Task: estimate the PBEsol result for CrB-type niobium monoboride (+1.12% [010]/[001] shear strain).
Answer: mean NN distance 2.129 angstrom, minimum distance from B to its nearest neighbors 1.866 angstrom and maximum first-shell B–neighbour separation r_max 1.888 angstrom

Q: What does HSE06@PBE give for ZnTe (space group F-43m) (-0.8% biaxial strain in the (001) plane)?
A: The calculated smallest valence-to-conduction band gap at the same k-point is 2.246 eV.
In experiments on unstrained ZnTe (F-43m), the band gap is 2.26 eV.

Q: What does LAK give for thallium bismuth sulfide (space group R-3m, No. 166)?
A: The average volume per atom is 29.0 Å³ per atom.
In the lab, TlBiS2 (R-3m) shows a volume of 26.59 Å³/atom (295 K, diffraction).

Task: estimate the GW (G0W0 from PBEsol) result for zinc-blende GaP (space group F-43m) (+1% biaxial strain in the (001) plane, other dimensions held).
Answer: calculated smallest valence-to-conduction band gap at the same k-point 2.522 eV
Experiment gives unstrained GaP (F-43m) a smallest direct gap of 2.9 eV (0 K).

Task: estimate the r2SCAN result for vanadium monoselenide (space group P63/mmc, No. 194) (remark: not the ground state; doubtful).
Answer: average volume per atom 19.3 Å³ per atom
In the lab, VSe (P63/mmc) shows a volume of 16.59 Å³/atom (diffraction).

Q: What does RPBE give for zinc-blende ZnSe (space group F-43m) (-2% biaxial strain in the (111) plane)?
A: The average volume per atom is 24.7 Å³ per atom.
Measurements on unstrained ZnSe (F-43m) find a volume of 22.55 Å³/atom (diffraction).

Task: estimate the mBJ result for aluminum antimonide (space group F-43m, No. 216).
Answer: calculated smallest valence-to-conduction band gap at the same k-point 2.221 eV
In the lab, it shows a smallest direct gap of 2.2 eV.

Task: estimate the PBEsol result for GaAlAs2 (space group P3m1, No. 156) (+2.4% strain applied along the [0001] axis) (remark: without LO-TO splitting).
Answer: ω_max(Γ) 349 cm^-1